At the r2SCAN+rVV10 level, C4H16N10O6S [P-1, #2] shows a ⟨V_Bader⟩(C) of 4.4 Å³, a ⟨V_Bader⟩(H) of 2.3 Å³, a ⟨V_Bader⟩(O) of 17.5 Å³, a ⟨V_Bader⟩(N) of 15.2 Å³ and a ⟨V_Bader⟩(S) of 3.6 Å³.

At the r2SCAN meta-GGA level, CoPt4Be [P4/mmm, #123] shows a real part of the dielectric function at 633 nm of -14 and a dielectric loss factor ε″ at 633 nm wavelength of 23.

At the r2SCAN meta-GGA level, Mn2RuSi [F-43m, #216] shows an interband ε_2 at 0.5 eV of 51, an interband ε_2 at 0.75 eV of 44, an interband ε_2 at 1 eV of 31, an interband ε_2 at 1.25 eV of 35, an interband ε_2 at 1.5 eV of 24 and an interband ε_2 at 2 eV of 22.

According to r2SCAN meta-GGA, Cm(OH)3 [P63/m, #176] has a hole effective mass in the ab plane of 16 m0 and a hole eff. mass (c direction) of 5.4 m0.

At the r2SCAN+rVV10 level, Cs2CrSe2S [C2/c] shows a spontaneous magnetization of 0.12 T.

According to r2SCAN meta-GGA, Cu2IrS4 [Imma, #74] has a real part of the dielectric function at 633 nm of 3.2 and a dielectric loss factor ε″ at 633 nm wavelength of 7.1.

According to r2SCAN+rVV10, Cs4P2Se9 [C2/c] has a ⟨V_Bader⟩(Cs) of 39.2 Å³, a ⟨V_Bader⟩(P) of 15.2 Å³ and a ⟨V_Bader⟩(Se) of 36.8 Å³.

At the r2SCAN meta-GGA level, ZnGeP2 [P-4m2, #115] shows a bandgap pressure coefficient α_P of 33.0 meV/GPa, a calculated change in band gap per unit volumetric strain of -2.80 eV, a calculated volume deformation potential of the minimum direct band gap of -3.31 eV and a K of 84.9 GPa. As measured, ZnGeP2 (I-42d) has a bulk modulus of 79 GPa (energy-dispersive x-ray diffraction in a diamond anvil cell).

According to r2SCAN meta-GGA, Ca4PdGe3 [Pmm2] has a calculated E_gap of 0.00 eV.

At the r2SCAN meta-GGA level, Fe6Co [R-3, #148] shows an unscreened Drude ħω_p of 6.29 eV, a lowest bulk plasmon energy of 7.03 eV, a localised surface plasmon Q factor (−ε_1/ε_2) for 633 nm light of 0.10, a solar absorptance of an opaque sample of 38 %, a visible light transmission (VLT) through a 10 nm film of 24 % and a width of the photon-energy range with hyperbolic dispersion of 0.00 eV.

According to r2SCAN+U, NaMoF6 [C2/m, #12] has an atomic volume of 16.6 Å3/atom. In the lab, NaMoF6 (Fm-3m) shows a volume of 17.19 Å³/atom (diffraction).

At the r2SCAN+rVV10 level, CsNaHfBr6 [P-31c] shows a minimum Hf–Br interatomic distance of 2.62 angstrom, a minimum Na–Br interatomic distance of 2.90 angstrom and a minimum Cs–Br interatomic distance of 3.56 angstrom.